Simulation summary

| Formula | Space group | Case | experimental value | Method | Volume per atom [Å3/atom] |
|---|---|---|---|---|---|
| thortveitite-type magnesium pyroarsenate | - | -1% [010] uniaxial strain | unstrained Mg2As2O7 (C2/m): volume = 11.77 Å³/atom (diffraction) | r2SCAN meta-GGA | 11.8 |
| IrCsF6 | R-3m | +0.75% [0001] uniaxial strain | - | MACE-MPA-0 (machine-learned potential) | 21.0 |
| ordered Ti0.5Zr0.5O2 | C2/m | -3% [001] uniaxial strain | - | rigid-ion Morse (force field) | 13.4 |
| A15 SnV3 | - | biaxial ε∥ = -1.5%, (111) plane | unstrained SnV3 (Pm-3n): volume = 15.39 Å³/atom (diffraction) | DFT (PBEsol) | 14.6 |
| Nb3Mo3PbGe | R3 | - | - | DFT (PBEsol) | 16.7 |
| Ga2GeN | P6_3/mmc | P = 9 GPa | - | PET-OMat-S (machine-learned potential) | 13.5 |
| Au5Zn4Ge | P4/mmm | at 4 GPa | - | DFT (PBEsol) | 15.4 |
| SnGa3Cu2Sc6 | I4mm | - | - | MACE-MPA-0 (machine-learned potential) | 19.0 |
| NaSnSb | P63mc | - | - | DFT-LDA | 29.9 |
| Cs2I3BrF2 | I4mm | - | - | HISS | 38.1 |
| AgCaO2 | P4/mmm | - | - | DFT (PBEsol) | 12.7 |
| CuBC4N4 | P-43m | - | - | DFT (PBEsol) | 15.6 |
| TiW5 | C2/m | - | - | DFT-LDA | 15.3 |
| Sn2Ge2SeTe3 | Cm | - | - | PET-OMAD-S (machine-learned potential) | 27.5 |
| In2Ga6N | Fm-3m | - | - | TM | 18.3 |
| WAlO4 | Cmmm | - | WAlO4 (C2/m): volume = 9.78 Å³/atom (diffraction) | r2SCAN-L | 10.0 |
| cinnabar mercury telluride | - | - | HgTe (F-43m): volume = 34.01 Å³/atom (diffraction) | rev-vdW-DF2 | 31.3 |
| AlPt2 | Pmma | biaxial ε∥ = +1.5%, (001) plane | - | DFT (PBEsol) | 14.7 |
| V5MnFe4 | P4/mmm | -1.5% biaxial strain in the (001) plane | - | CHGNet 0.3.0 (machine-learned potential) | 11.8 |
| Y3Au2Ag3 | P-62m | +2% uniaxial strain along [11-20] | - | SevenNet-l3i5 (machine-learned potential) | 23.4 |
| ZnS | P3m1 | -1% biaxial strain in the (10-10) plane | unstrained ZnS (4-layer polytype, P63mc): volume = 19.81 Å³/atom (diffraction) | Stillinger-Weber (force field) | 19.6 |
| USeAs | P4/nmm | - | volume = 22.11 Å³/atom (diffraction) | DFT (PBEsol) | 20.9 |
| ordered Sn0.5Ge2.5Pb | Pmm2 | -0.75% [001] uniaxial strain | - | MACE-MPA-0 (machine-learned potential) | 29.0 |
| CoMn3 | I4/mmm | - | - | DFT (PBEsol) | 10.2 |
| Sr2Ge3Se8 | C2/m | at 2 GPa | - | DFT-LDA | 24.8 |
| Ti2Rh | I4/mmm | at 7.5 GPa | - | DFT (PBEsol) | 14.3 |
| W6NiGa | Pm-3 | - | - | DFT (PBEsol) | 14.8 |
| ScY3O6 | R-3 | +3% [0001] uniaxial strain | - | r2SCAN meta-GGA | 14.3 |
| C14H10N4O4 | P-1 | -1.6% [100] uniaxial strain | unstrained C14H10N4O4 (P-1): volume = 10.53 Å³/atom (298 K, diffraction) | r2SCAN+D3(BJ) | 10.0 |
| copper germanium selenide (Cu2GeSe3) | Cmc2_1 | biaxial ε∥ = -0.5%, (010) plane | unstrained Cu2GeSe3 (Cc): volume = 21.48 Å³/atom (293 K, diffraction) | r2SCAN meta-GGA | 21.4 |
| Al2GaP3 | P3m1 | - | - | HSE06 hybrid DFT | 20.4 |
| 3R-tungsten disulfide | R3m | - | volume = 17.74 Å³/atom (diffraction) | rev-vdW-DF2 | 18.0 |